1. Li7Mo12S16 (P1, no. 1): r2SCAN formation energy -1.05 eV per atom
2. Ag8Hg3FeGe4O16 (Imm2, no. 44): HSE06 calculated band gap 0.00 eV
3. wurtzite InN (P63mc): r2SCAN+rVV10 density 6.92 g/cm³, energy above competing phases -128 meV/atom, cohesive energy 3.87 eV/atom; vs lab value: density = 6.88 g/cm³ (hexagonal, 298 K), cohesive energy = 175 kcal/mol, or 3.79 eV per atom (wurtzite)
4. TmIn3Al8P12 (P1, no. 1): DD-RSH-CAM (remark: 4f levels left out) calculated band gap 2.50 eV
5. K2NiF4-type dicalcium silicate, phosphorus in an interstitial position: the study of a defect (r2SCAN, against HSE06's band edges) defect's formation energy in mid-gap, under the growth that favours it 6.60 eV, interstitial's formation energy in mid-gap, from its element 6.24 eV
6. Hf3Ge2 (310) surface (P4/mbm, no. 127): PBEsol work function 3.98 eV
7. Pd4Au3Al (112) surface (C2/m, no. 12): RPBE (remark: on (112), next to Al and Pd) barrier to splitting adsorbed O2 in RPBE 0.063 eV, energy of O2's fragments side by side in RPBE -2.68 eV
8. Cd4ZnTe5 (I-4), (211) surface: r2SCAN surface energy 0.39 J/m²
9. Co2In2GeO8 (C2/m, no. 12), neutral vacancy on the oxygen sublattice: r2SCAN change of the net moment by a vacancy 0.00 μB
10. Hf2Ga3Al (Cmmm, no. 65): r2SCAN (remark: −1.11 eV on another face) adsorption energy of N by r2SCAN -1.50 eV
11. Ga8Al8As8P7N (P1, no. 1): r2SCANh calculated band gap with spin-orbit coupling 1.51 eV, density 4.02 g/cm³, energy above competing phases 120 meV/atom
12. Ba8Ca7CdMo8F56 (010) surface (P1, no. 1): r2SCAN+U surface energy 0.56 J/m²
13. epsilon-Cu3Sn (001) surface (Pmmn, no. 59): r2SCAN surface energy 0.89 J/m²
14. gamma-cobalt metavanadate: r2SCAN+U (remark: the magnetic order is undecided) largest atomic moment 2.58 μB, magnetisation 0.35 T, lead of parallel spins over the best other order 0.0 meV per magnetic atom; vs lab value: saturation moment per atom = 0.3222 μB (powder, in a saturating field, 2 K, magnetisation isotherm); CoV2O6 (C2/m): ordered moment = 4.77 μB (for Co, including a large orbital part, at 4 K, by neutron diffraction, on a powder)
15. InSb2S4I (20-3) surface (C2/m, no. 12): r2SCAN adsorption energy of whole CH4 in r2SCAN -0.06 eV
16. BaSiP2 (I-42d, no. 122): r2SCAN magnetic moment 0.00 μB per atom